DFT results

| Formula | Space group | System | Functional | Formation energy per atom [eV atom⁻¹] | measured |
|---|---|---|---|---|---|
| Bi₂Li₂RbSbTe₃Se₃ | Cm, No. 8 | - | r2SCAN+rVV10 | -0.7 | - |
| Ga₂Ca₃Te₂O₁₂ | I4̄2d, No. 122 | - | r2SCAN | -2.1 | - |
| CaCu3Al2 | P6/mmm | - | r2SCAN | -0.3 | - |
| Ca7N10 | C2/m | - | r2SCAN | -0.7 | - |
| Ti2WReC4 | P-6m2 | no spin | r2SCAN | -0.5 | - |
| Sc2Ti11Mo8Pt3B24 | Pmmm | - | r2SCAN | -0.9 | - |
| La2NiHfO6 | P21/c | - | r2SCAN | -3.3 | - |
| lead(II) metavanadate (PbV₂O₆) | C2/c, No. 15 | - | r2SCAN | -2.3 | PbV2O6 (Pnma): formation enthalpy -1842 kJ/mol, or -2.121 eV/atom (room-temperature solution calorimetry) |
| scandium zirconium tungsten nitride Sc₃Zr₇W₂N₁₂ | C2/m, No. 12 | - | r2SCAN | -1.7 | - |
| sodium bismuth oxide Na₃BiO₄ | P2/c, No. 13 | - | HSE06 | -1.3 | formation enthalpy -288 kcal/mol (298 K) |
| In₃Zn₇Mg₂Li₃Se₂S₁₃ | P1, No. 1 | - | r2SCAN+rVV10 | -1.1 | - |
| MnK₂As₂O₆ | P2₁, No. 4 | - | r2SCAN+U | -1.8 | - |
| thortveitite-type In2Ge2O7 | C2/m | - | r2SCAN | -1.8 | - |
| Hf2TaO5N | Pca21 | - | HSE06 | -3.1 | - |
| scandium indium nitride Sc₆In₂N₅ | P6₃/mmc, No. 194 | - | r2SCAN+rVV10 | -1.8 | - |
| Ga₆In₇SbP₁₄ | R3, No. 146 | - | r2SCANh | -0.3 | - |
| ZrHfSc₃CN₄ | I4mm, No. 107 | - | r2SCAN | -1.9 | - |
| lead cadmium bromide PbCdBr₄ | P2/c, No. 13 | - | r2SCAN+rVV10 | -1.0 | - |
| quartz-type boron arsenate | - | - | r2SCAN | -1.8 | - |
| nickel rhodium phosphide Ni₂RhP | Cmcm, No. 63 | - | r2SCAN | -0.5 | - |
| indium molybdenum oxide InMo₂O₄ | P1̄, No. 2 | - | r2SCAN+rVV10 | -1.8 | - |
| GeIrO₄ | Pmma, No. 51 | - | r2SCAN | -1.3 | - |
| IrCuGa3 | P3m1 | - | r2SCAN | -0.4 | - |
| half-Heusler SnCoNb | - | - | r2SCAN | -0.3 | - |
| magnesium zinc sulfide MgZnS₂ | I4̄2d, No. 122 | - | r2SCAN+rVV10 | -1.3 | - |
| calcium lanthanum nitride CaLa₃N | Pm3̄m, No. 221 | - | r2SCAN+rVV10 | -0.5 | - |
| Ca₅V₃O₁₃H | P6₃, No. 173 | without spin polarization | r2SCAN+U | -3.0 | - |
| Li3CuO2 | I-42d | - | r2SCAN | -1.4 | - |
| manganese cobalt silicide Mn₅Co₆Si | Immm, No. 71 | - | r2SCAN | -0.2 | - |
| hafnium indium aluminum nitride Hf₄In₂AlN₂ | P6₃/mmc, No. 194 | - | r2SCAN+rVV10 | -1.0 | - |
| W7ReSi4 | P4/mmm | - | r2SCAN | -0.2 | - |
| Cs₂Ni₃In₅ intermetallic | P6/mmm, No. 191 | - | r2SCAN+rVV10 | -0.2 | - |